[SevenNet-0 (machine-learned potential)] Pd₄CaSrAs₄ (space group C2/m): volume = 20 Å³ per atom
[PBEsol] delafossite CuInO2 (space group R-3m): volume = 14 Å³ per atom; vs lab value: volume 13.60 Å³/atom (diffraction)
[LAK] B2 IrSc (space group Pm3̄m): volume = 17 Å³ per atom; vs lab value: volume 16.48 Å³/atom (diffraction)
[r2SCAN+rVV10] W₂MoO₉ (space group Cmmm), under uniaxial strain of +3% in the [001] direction: volume = 15 Å³ per atom
[PBEsol] Cd₂AsCl (space group R3m), +1.2% (0001) biaxial strain: volume = 29 Å³ per atom
[Stillinger-Weber (force field)] ordered Cd₀.₂₅Hg₀.₇₅Se (space group P4̄3m): volume = 28 Å³ per atom
[rev-vdW-DF2] W2Mo2S7Se (space group P3m1): volume = 18 Å³ per atom
[vdW-DF-cx] NiPt3Ge2Si2 (space group Pm): volume = 15 Å³ per atom
[rigid-ion Morse (force field)] Ti₂Sc₂O₇ (space group C2/m), under uniaxial strain of -0.75% in the [100] direction: volume = 13 Å³ per atom
[PBEsol] ordered In₀.₅Ga₀.₅Sb (space group P3m1), under uniaxial strain of -1.2% in the [112̄0] direction: volume = 31 Å³ per atom
[Stillinger-Weber (force field)] ordered Cd₀.₂₅Zn₀.₇₅Se (space group Pmm2): volume = 24 Å³ per atom
[PET-MAD-S 1.6 (machine-learned potential)] GeSi₅ (space group P3m1): volume = 21 Å³ per atom
[PBE] ordered Hf₀.₅Ti₀.₅W₂ (space group F4̄3m): volume = 18 Å³ per atom
[PBEsol] marcasite-type OsP₂ (space group Pnnm): volume = 15 Å³ per atom; vs lab value: volume 14.45 Å³/atom (120 K, diffraction)
[r²SCAN] Zn₄Cd₃O₇ (space group Imm2): volume = 14 Å³ per atom
[PET-OMat-S (machine-learned potential)] TaCoNiSi2 (space group I-4m2): volume = 13 Å³ per atom
[PBE+D3(BJ)] W3MoS4Te4 (space group Pm), +3% uniaxial strain along [010]: volume = 22 Å³ per atom
[PET-OMat-S (machine-learned potential)] GeSi₃C₃Sn (space group P3m1): volume = 14 Å³ per atom
[r2SCAN+rVV10] BN (space group Fmm2), -1.2% biaxial strain in the (010) plane: volume = 9 Å³ per atom; vs lab value: unstrained BN (F-43m): volume 5.91 Å³/atom (diffraction)
[rev-vdW-DF2] PbGeF₂I₂ (space group R3̄m): volume = 26 Å³ per atom
[PET-OMAD-S (machine-learned potential)] ZrCo₂Si₂ (space group I4/mmm): volume = 13 Å³ per atom
[rVV10] WMoSe4 (space group P-6m2): volume = 21 Å³ per atom
[PBE+D3(BJ)] MoTiSe₂Te₂ (space group P6̄m2), -1.6% (0001) biaxial strain: volume = 22 Å³ per atom
[r²SCAN] Al₅CuNi₃Rh (space group P4mm): volume = 12 Å³ per atom